- W5Nb3 in R32: r2SCAN volume 16.9 Å³/atom
- MgZnO2 in P4/mmm, tetragonal: PBEsol volume 9.6 Å³/atom
- SrPd2P2 in I4/mmm: LDA volume 16.8 Å³/atom; vs experimental value: volume 17.48 Å³/atom (diffraction)
- rhombohedral NaN3, +1% [11-20] uniaxial strain: r2SCAN volume 14.3 Å³/atom
- tiemannite (HgSe): rSCAN volume 29.7 Å³/atom; vs experimental value: volume 28.15 Å³/atom (diffraction)
- CaGa4 in Fmmm, orthorhombic: PBEsol volume 19.6 Å³/atom
- Sc4Bi3Sb in Pm-3m, cubic: PBEsol volume 25.8 Å³/atom
- RuTaAl2 in I4/mmm, tetragonal: PBE volume 15.5 Å³/atom
- Cu2SiO3 in Cmc21, orthorhombic: PBE volume 12.6 Å³/atom
- BN in Fmm2, orthorhombic, +1% isotropic strain within the (010) plane: vdW-DF-cx volume 8.9 Å³/atom; vs experimental value: unstrained BN (F-43m): volume 5.91 Å³/atom (diffraction)
- Ti2Fe in I4/mcm, tetragonal: PBEsol volume 14.4 Å³/atom
- B3N2P in I-4m2, tetragonal, -2% isotropic strain within the (100) plane: AM05 volume 7.3 Å³/atom
- anatase-type ZrO2 in I41/amd: PBEsol volume 14.2 Å³/atom; vs experimental value: ZrO2 (P21/c): volume 11.73 Å³/atom (298 K, diffraction)
- B2AsSb in R3m, rhombohedral, 2 GPa: PBEsol volume 15.5 Å³/atom
- perovskite KTaO3, -2.4% isotropic strain within the (001) plane: PET-OMat-S (machine-learned potential) volume 12.6 Å³/atom; vs experimental value: unstrained KTaO3 (Pm-3m): volume 12.69 Å³/atom (298 K, diffraction)
- GaAs: r2SCAN volume 22.7 Å³/atom; vs experimental value: volume 22.59 Å³/atom (diffraction)
- 3R-CaSi2 in R-3m: PET-OMat-S (machine-learned potential) volume 22.6 Å³/atom; vs experimental value: CaSi2 (P-3m1): volume 22.25 Å³/atom (diffraction)
- rock-salt CaS in Fm-3m, cubic: PBE+D3(BJ) volume 22.4 Å³/atom; vs experimental value: volume 23.03 Å³/atom (diffraction)
- LiNi2Si in Fm-3m, cubic: PBEsol volume 10.3 Å³/atom
- delafossite CuAlO2 in R-3m, +0.5% biaxial strain in the (0001) plane: rigid-ion Morse (force field) volume 9.9 Å³/atom; vs experimental value: unstrained CuAlO2 (R-3m): volume 10.04 Å³/atom (diffraction)
- rock-salt LiCl, 5 GPa: PBEsol volume 14.5 Å³/atom; vs experimental value: LiCl (Fm-3m) at ambient pressure: volume 17.00 Å³/atom (diffraction)
- K4ZnAs2 in R-3m: PBE volume 37.2 Å³/atom; vs experimental value: volume 36.67 Å³/atom (293 K, diffraction)
- Nb2WCN2 in P-6m2, hexagonal: MACE-MPA-0 (machine-learned potential) volume 10.7 Å³/atom
- CaB6 in Pm-3m, cubic: PBE volume 10.2 Å³/atom; vs experimental value: volume 10.17 Å³/atom (diffraction)